Calculated properties

According to hybrid DFT (HSE06), ferroelectric KH2PO4 has a calculated least direct gap of 7.43 eV. In the lab, KH2PO4 (I-42d) shows a band gap of 7.0 eV (298 K).

At the hybrid DFT (HSE06) level, rhombohedral Ba2YBiO6 in R-3, No. 148 shows a calculated least direct gap of 3.80 eV.

At the hybrid DFT (HSE06) level, M'-LuTaO4 in P2/c, No. 13 shows a calculated least direct gap of 6.10 eV.

According to hybrid DFT (HSE06), SnS in Cmc21 has a calculated least direct gap of 0.49 eV. Measurements on SnS (α, orthorhombic) find a smallest direct gap of 1.3 eV.

According to HSE06+D3, CaMgAsI in P3m1 has a calculated least direct gap of 3.03 eV and a density of 3.90 g/cm³.

At the hybrid DFT (HSE06) level, rhombohedral Ca2AlNbO6 in R-3, No. 148 shows a calculated least direct gap of 5.15 eV.

At the hybrid DFT (HSE06) level, monoclinic K2SnI4 in C2/m, No. 12 shows a calculated least direct gap of 2.54 eV.

According to hybrid DFT (HSE06), rhombohedral KScS2 in R-3m, No. 166 has a calculated least direct gap of 3.70 eV.

At the hybrid DFT (HSE06) level, Li2ThP2 in P-3m1 shows a calculated least direct gap of 1.95 eV.

At the hybrid DFT (HSE06) level, tetradymite-type Bi2Te2Se in R-3m, No. 166 shows a calculated least direct gap of 0.71 eV. As measured, it has a band gap of 0.3 eV (kawazulite, rhombohedral tetradymite-type, single crystal, 295 K, infrared reflectance with Kramers-Kronig analysis).

According to hybrid DFT (HSE06), trigonal YBiCu2S4 in P3m1, No. 156 has a calculated least direct gap of 1.37 eV.

According to hybrid DFT (HSE06), monoclinic SbOF in P2_1/m, No. 11 has a calculated least direct gap of 4.41 eV.

At the hybrid DFT (HSE06) level, tetragonal Cs2GeCl2F4 in I4/mmm, No. 139 shows a calculated least direct gap of 6.04 eV.

At the hybrid DFT (HSE06) level, rhombohedral InGeTe3 in R-3, No. 148 shows a calculated least direct gap of 1.23 eV.

At the hybrid DFT (HSE06) level, KCdSb in P63/mmc shows a calculated least direct gap of 0.83 eV.

At the hybrid DFT (HSE06) level, orthorhombic PdSeS in P2_12_12_1, No. 19 shows a calculated least direct gap of 1.54 eV. Experimentally, PdSeS (alloy, Pbca) has a band gap of 0.65 eV.

According to r2SCAN+rVV10, LiSrSb in Pnma has a calculated least direct gap of 1.00 eV.

At the hybrid DFT (HSE06) level, monoclinic RbCuPdTe5 in P2_1/m, No. 11 shows a calculated least direct gap of 1.44 eV.

According to hybrid DFT (HSE06), rhombohedral LiSm(CO3)2 in R-3, No. 148 (remark: 4f levels left out) has a calculated least direct gap of 6.74 eV.

According to hybrid DFT (HSE06), CsLuCdTe3 in Cmcm has a calculated least direct gap of 2.27 eV.

According to r2SCAN+rVV10, rhombohedral RbBiS2 in R-3m, No. 166 has a calculated least direct gap of 2.06 eV.

At the hybrid DFT (HSE06) level, trigonal Sr19V12O49 in P3, No. 143 shows a calculated least direct gap of 3.26 eV.

At the PBE0 level, monoclinic Hf5Ti3Ge4O24 in C2, No. 5 shows a calculated least direct gap of 5.28 eV and a density of 7.70 g/cm³.

According to hybrid DFT (HSE06), tetragonal BaSr2TiO5 in P4/mmm, No. 123 has a calculated least direct gap of 3.17 eV.